Si4SeS5O2 in P1 | r2SCAN | volume 21.1 Å³ per atom
CoPt3 in Pm-3m | HSE06 | volume 14.6 Å³ per atom; vs expt.: volume 14.06 Å³/atom (diffraction)
CsGaH4 in F-43m, #216 | SCAN+rVV10 | volume 19.4 Å³ per atom
Al3PO7 in R3m, #160 | r²SCAN+D4 | volume 10.1 Å³ per atom
ordered AlP0.5Sb0.5 in R3m, #160, (10-10) biaxial strain, ε = -1.5% | r²SCAN+rVV10 | volume 24.1 Å³ per atom
Rh4Cu in I4/m, #87 | SOGGA | volume 13.0 Å³ per atom
delafossite LaCuO2 | LDA | volume 17.5 Å³ per atom; vs expt.: volume 18.10 Å³/atom (diffraction)
Sc2GeN in P6_3/mmc, #194 | PBEsol | volume 15.0 Å³ per atom
SnPbF2Br2 in Pm, #6 | rVV10 | volume 26.6 Å³ per atom
TlHSnF6 in P1, #1 | PBEsol (remark: doubtful) | volume 16.9 Å³ per atom
NiAs-type MgSe in P63/mmc, +3% biaxial strain in the (0001) plane | r2SCAN | volume 21.5 Å³ per atom
RhSn2 in Fm-3m, #225, (001) biaxial strain, ε = -2% | HSE06 | volume 20.7 Å³ per atom; vs expt.: unstrained RhSn2 (I4/mcm): volume 19.25 Å³/atom (diffraction)
ZrRu2Si in Fm-3m, #225, at a pressure of 1.5 GPa | r2SCAN | volume 14.7 Å³ per atom
ordered Nb2.5Ta0.5Sn in P-4m2, #115 | r2SCAN | volume 18.6 Å³ per atom
ordered Ge0.5Si2.5C in Pmm2, #25, [100] axis strained uniaxially by +2.4% | AM05 | volume 14.8 Å³ per atom
LaNi2AsN in Cmcm, #63 | SevenNet-l3i5 (machine-learned potential) | volume 14.8 Å³ per atom
HfPdCu4 in F-43m, #216 | SCAN | volume 13.1 Å³ per atom
Hf2SnSTe5 in Cm | rVV10 | volume 31.5 Å³ per atom
Ba2TiSnS6 in R-3, #148 | PET-OMat-S (machine-learned potential) | volume 24.4 Å³ per atom
NiCo2Ga3 in P4/mmm, #123 | HSE06 | volume 11.7 Å³ per atom
Ru2W3C2N3 in P-6m2, #187 | MACE-MPA-0 (machine-learned potential) | volume 9.9 Å³ per atom
Rh3Cd2Sb in P-3m1, #164 | PBEsol | volume 16.1 Å³ per atom
strontium orthoplumbate in P2_1/m, #11, at a pressure of 4 GPa | r2SCAN | volume 17.2 Å³ per atom; vs expt.: Sr2PbO4 (Pbam) at ambient pressure: volume 15.47 Å³/atom (diffraction)
MoSSe in Pnma | GFN1-xTB (tight binding) (remark: doubtful: it relaxed to a cell whose proportions differ from the given one's by over 8%) | volume 18.3 Å³ per atom